First-principles data

Compound & Symmetry & System & experiment & Theory & Modulus of rigidity (G) [GPa] & Modulus of elasticity in tension [GPa] \\
\hline
Fe4Al3 & R-3m & spin-paired calculation & - & r²SCAN & 132 & 329 \\
CuC4H4O4·H2O & Pmn21 & - & - & r2SCAN+U+rVV10 & 12 & 32 \\
Bi2In3S7 & Cmc21 & - & - & r2SCAN+rVV10 & 16 & 44 \\
MgBeSi2As4 & I-4 & - & - & r2SCAN+rVV10 & 43 & 109 \\
Na2Pt3Ga & R-3m & - & - & r²SCAN & 53 & 138 \\
CaPd3Sb2 & C2/m & - & - & r²SCAN & 29 & 79 \\
cotunnite HfO2 & Pnma & - & HfO2 (P21/c): shear modulus = 109.2 GPa (powder, sonic resonance at room temperature); HfO2 (phase not stated): Young's modulus = 220 GPa & r²SCAN & 104 & 275 \\
GdCd2Sn & P4/mmm & - & - & r²SCAN & 38 & 95 \\
Mg36TcIr17 & P4/mmm & - & - & PBEsol & 46 & 116 \\
ZrSi2-type LuGe2 & - & - & - & r²SCAN & 53 & 130 \\
Sr2MoO4 & Cmce & - & - & r2SCAN+U+rVV10 & 55 & 145 \\
W15RhC16 & Fmm2 & - & - & r²SCAN & 285 & 690 \\
Li5Cu2Ni3O10 & P-1 & - & - & r²SCAN & 80 & 201 \\
Bi6O5F8 & P21/c & - & - & r²SCAN & 31 & 81 \\
LuBeGe & P-6m2 & - & - & r2SCAN+rVV10 & 92 & 212 \\
BaB4S7 & Pmn21 & - & - & r²SCAN & 54 & 129 \\